DFT results

According to HISS, orthorhombic lanthanum gallium oxide in Pnma has a V/N of 11.6 Å^3/atom. When it is measured, the volume is 11.74 Å³/atom (diffraction).
At the EAM (force field) level, Ti8CoNi3 in C2/m shows a V/N of 15.4 Å^3/atom.
At the hybrid DFT (HSE06) level, Ga2PAs in Pmc21 shows a V/N of 21.6 Å^3/atom.
According to DFT (PBEsol), Ga5Al2N5As2 in Cm has a V/N of 13.7 Å^3/atom.
At the WC level, MgZn3S2TeSe in Pm shows a V/N of 22.8 Å^3/atom.
At the DFT (r2SCAN) level, HgPbCdMgSe4 in I-4 shows a V/N of 30.8 Å^3/atom.
At the DFT (PBEsol) level, zinc molybdenum oxide in P21/c shows a V/N of 26.0 Å^3/atom. Experiment gives ZnMoO4 (P-1) a volume of 14.27 Å³/atom (diffraction).
At the HISS level, RuFeSc10 in P-1 shows a V/N of 22.2 Å^3/atom.
At the PET-MAD-S 1.6 (machine-learned potential) level, Ta5ZrC6 in Cmmm shows a V/N of 11.4 Å^3/atom.
At the DFT (PBEsol) level, Pd2AuBi in Fm-3m shows a V/N of 17.7 Å^3/atom.
According to DFT (r2SCAN), Ru2WTa3 in P4/mmm has a V/N of 16.1 Å^3/atom.
At the rev-vdW-DF2 level, Sn3Nb2S10 in C2/m shows a V/N of 22.6 Å^3/atom.
According to MACE-MPA-0 (machine-learned potential), In5AsP3Sb in P1 has a V/N of 28.7 Å^3/atom.
According to PET-OMat-S (machine-learned potential), CoRh4 in C2/m has a V/N of 13.5 Å^3/atom.
According to r2SCAN+SOC, BiY3Te2 in C2/m has a V/N of 30.0 Å^3/atom.
According to r2SCAN+D3(BJ), Al2In2Te5S in Cm has a V/N of 30.9 Å^3/atom.
At the SevenNet-l3i5 (machine-learned potential) level, zinc(II) oxide in I4cm shows a V/N of 13.9 Å^3/atom. In experiments on ZnO (P63mc), the volume is 11.90 Å³/atom (298 K, diffraction).
According to DFT (r2SCAN), Pt3Co2 in Fmmm has a V/N of 13.8 Å^3/atom.
At the hybrid DFT (HSE06) level, Mg6Se2STe3 in P31m shows a V/N of 29.1 Å^3/atom.
At the WC level, zinc-blende MgSe in F-43m shows a V/N of 26.2 Å^3/atom.
According to SevenNet-0 (machine-learned potential), Cr6CoRu in Pm-3 has a V/N of 12.0 Å^3/atom.
According to SCAN+rVV10, CsRbH2BrCl3 in C2 has a V/N of 28.5 Å^3/atom.
At the DFT (r2SCAN) level, Zn6AgZr2 in P6/mmm shows a V/N of 16.5 Å^3/atom.
According to DFT (PBEsol), Ca2BN2Cl in Pnma has a V/N of 16.6 Å^3/atom. Measurements on Ca2BN2Cl (Pnma) find a volume of 16.94 Å³/atom (diffraction).